Simulation summary

crystal	space group	functional	energy of formation [eV per atom]	expt.
Fe₃Al₂Si₄	Cmcm	PBE+D3	-0.52	-
Rb₂In₂(Te₄O₁₀)(TeO₃)₂	P1̄	RPBE	-1.13	-
Mo₂S₃ (dimolybdenum trisulfide)	P2₁/m	MS2	-0.72	formation enthalpy -387 kJ/mol (298 K)
KGaSnSe₄	I222	DFT (PBEsol)	-0.67	-
D024 TiPd₃	-	hybrid DFT (HSE06)	-0.73	formation enthalpy -260 kJ/mol
Ba₃Ta₂Se₉	P2₁/c	rev-vdW-DF2	-1.32	-
Na₂ZnSn₂S₆	Fdd2	r2SCAN+D3	-0.86	-
columbite magnesium niobate	-	revPBE+D3	-2.64	formation enthalpy -2576 kJ/mol (powder, DSC heat of reaction of MgO with Nb2O5)
Zr₂Ga	I4/mcm	BLYP	-0.39	formation enthalpy -160.2 kJ/mol (powder, high-temperature direct synthesis calorimetry)
SmPd₂Al₃	P6/mmm	r2SCANh	-0.96	-
GdAg₂	I4/mmm	PET-OMat (a learned potential that was trained on PBE), at its own relaxed structure and not DFT's	-0.30	-
NiTa2O6	P42/mnm	DFT (r2SCAN)	-2.70	-
tetragonal BiOI	P4/nmm	PBE+D3	-1.02	-
RbAuCl4	C2/c	DFT (PBEsol)	-1.00	formation enthalpy -614 kJ/mol (isoperibol solution calorimetry)
olivine-type beryllium aluminum oxide	-	vdW-DF3-opt2	-3.19	formation enthalpy -2301 kJ/mol (298 K, Kubaschewski's thermochemical tables)
ScAu	Pm-3m	r2SCAN0	-0.86	formation enthalpy -152 kJ/mol
PrB₆ (praseodymium hexaboride)	Pm3̄m	DFT (PBE)	-0.48	-
BaPd(IO3)4	P1	DFT (PBEsol)	-0.77	-
ZnSeO₃ (zinc selenite)	Pbca	r2SCAN0	-1.22	ZnSeO3 (phase not stated): formation enthalpy -155.9 kcal/mol (298 K)
W5B21	P63/m	r2SCAN+rVV10	-0.23	-
orthorhombic iridium monosilicide	-	r2SCAN+rVV10, corrected for spin-orbit coupling	-0.70	formation enthalpy -134 kJ/mol (298 K)
alpha′-NaV₂O₅	-	revPBE+D3	-2.23	-
kagome CsTi₃Bi₅	-	r2SCAN, corrected for spin-orbit coupling	-0.36	-
Bi₂ZnB₂O₇ (bismuth zinc oxyborate)	Pba2	revPBE	-1.65	-